Simulation summary

| compound | space group | case | method | remark | net spin moment [μB per atom] | measured |
|---|---|---|---|---|---|---|
| zircon-type dysprosium vanadate | - | - | HSEsol | - | 0.83 | - |
| manganese telluride | No. 225 | - | r²SCAN | not the ground state | 2.38 | - |
| CuCo2Sn | No. 123 | - | LDA | - | 0.26 | - |
| Co3Ni3Pt2 | No. 47 | superlattice, 1/1 stacking | HSE06 | - | 1.20 | - |
| WMnO4 | No. 63 | - | r²SCAN0 | not the ground state | 0.83 | - |
| Fe2NiGa | F-43m | - | WC | - | 1.18 | saturation moment per atom = 1.222 μB (inverse Heusler, Hg2CuTi type, SQUID magnetometry) |
| Mn2Cu5Ni5 | No. 25 | superlattice, 1/1 stacking | HISS | not the ground state | 1.08 | - |
| CoPdMnNi | No. 166 | superlattice, 4/4 stacking | GGA-PBEsol | - | 0.79 | - |